HSE06 hybrid DFT predicts that a substitutional Ag impurity at the Pb site (Ag_Pb) (6-fold site) in minium (Pb3O4) (site fraction 1/12) has a theoretical max. energy gap near E_F of 1.548 eV and a theoretical electronic gap between occupied and empty levels of 0.000 eV. Experiment gives undoped Pb3O4 (P42/mbc) a band gap of 2.1 eV (powder, optical). HSE06@PBE gives WMoO6 (P4mm) a theoretical bandgap of 1.80 eV. r2SCAN meta-GGA predicts that Ni10Ag2ZnSb3 (Pmm2) (close pair) has a d_min(Ag–Ag) of 2.744 angstrom. DFT (PBEsol) predicts that Co substituting for Ni (site 3 of 5) in Ni12AlAs3 (P4/mmm) (8.33% Co) has an electronic density of states near the Fermi level (within about 0.4 eV) of 0.791 states/eV per atom, a spin polarization near the Fermi level of -3.61 %, a net spin magnetisation per cell of 0.622 μB and a max. atomic spin moment m_s of 0.403 μB. rMGGAC gives the (11-20) facet of CrFrSe2 (R3m) (3.9 Å thin film) a net magnetization of 0.75 μB/atom. DFT (PBEsol) gives the (110) surface of Sr2Ca2Mg (I4/mmm) (8.8 Å film) a γ_surf of 0.49 J m⁻². PBEsol+DMFT gives the (11-20) facet of Ga3ZnCo4 (R-3m) (4.0 Å thin film) a largest long-lived d-shell local moment in the paramagnetic state of 0.780 μB, a largest instantaneous d-shell moment m_inst of 1.533 μB and a quasi-particle mass in units of the bare band mass of 2.269. WC gives the (100) facet of BiNi2LaAs (P4/nmm) (8.8 Å thin film) (remark: doubtful: the cells may differ in a second way, such as a distortion that only some of them made, so their differences needn't come from the stated change) a workfunction of 3.97 eV. PBEsol+D3 gives a substitutional Ga impurity at the Cd site (Ga_Cd) in CdMg3S4 (P-43m) (site fraction 1/8) (remark: doubtful: the moment doesn't fit the electron count, so bands are partly filled on this k-mesh) a net spin magnetisation per cell of 0.750 μB and a max. atomic spin moment m_s of 0.230 μB. r2SCAN meta-GGA predicts that the (100) facet of AlPtCa (Pnma) (3.5 Å thin film) (remark: doubtful) has an electronic density of states near the Fermi level (within about 0.2 eV) of 0.545 states/eV per atom. HSE06+D3(BJ) predicts that a sheet of RhNbSe2Te2 (Pm) (1 layer) (remark: doubtful) has an electron affinity (EA) of 4.94 eV. DFT (PBEsol) gives a neutral Ag interstitial (Ag_i) in Cu2Ag5 (I4/mmm) (Ag-rich environment, 35 atoms per supercell) a formation energy of 2.49 eV.